B1 potassium hydride / DFT-PBEsol / calculated E_g 3.2 eV
calcium molybdenum oxide (I4_1/a), using the SrMoO4 cell parameters / DFT (LDA) / calculated E_g 3.5 eV; vs measured: unstrained CaMoO4 (I41/a): band gap 3.87 eV (powder, optical band gap)
Ga1 Ge1 H1 Sr1 (P3m1), (0001) biaxial strain, ε = +2% / PBE0@PBE / calculated E_g 1.2 eV
wurtzite MgSe (P63mc), at 4.5 GPa / HSE06@PBE / calculated E_g 3.9 eV; vs measured: MgSe (zinc blende, F-43m) at ambient pressure: band gap 4.05 eV (300 K)
rock-salt HfN (Fm-3m) / DFT-PBE / calculated E_g 0.0 eV; vs measured: band gap 0 eV (a metal, no gap)
Li3Sb (Fm-3m) / GW (G₀W₀@PBE) / calculated E_g 1.4 eV; vs measured: band gap 1.25 eV (β)
ScInN2 (P4/mmm), +1.2% shear strain between [001] and [110] / DFT-r2SCAN / calculated E_g 1.0 eV
B3 aluminum monophosphide, +2% [001] uniaxial strain, lateral dimensions fixed / GLLB-SC / calculated E_g 2.7 eV; vs measured: unstrained AlP (adamantine, F-43m): band gap 2.41 eV (300 K)
indium mononitride, -0.5% [0001] uniaxial strain / PBE+D4 / calculated E_g 0.0 eV; vs measured: unstrained InN (wurtzite, P63mc): band gap 0.7 eV (298 K, approximate)
cristobalite-type boron arsenate / DFT-PBE / calculated E_g 4.3 eV
Al1 Ga1 O3 (R3m), (0001)-plane biaxial strain: +1%, cell clamped out of plane / HSE06@PBE / calculated E_g 3.5 eV; vs measured: Al1 Ga1 O3 (alloy, R-3c): band gap 6.45 eV (film, XPS energy-loss onset)
YScN2 (P-4m2) / PBE0 / calculated E_g 3.7 eV
half-Heusler MgPdSb / LAK / calculated E_g 0.0 eV
fluorite-type strontium difluoride, (001) biaxial strain, ε = -2.4% / DFT-r2SCAN / calculated E_g 7.6 eV
cubic rhenium(VI) oxide, 10 GPa / DFT-PBEsol / calculated E_g 0.0 eV; vs measured: ReO3 (Pm-3m) at ambient pressure: band gap 0 eV (a metal, no gap)
Al4 As1 P3 (P-43m) / DFT-PBEsol / calculated E_g 1.1 eV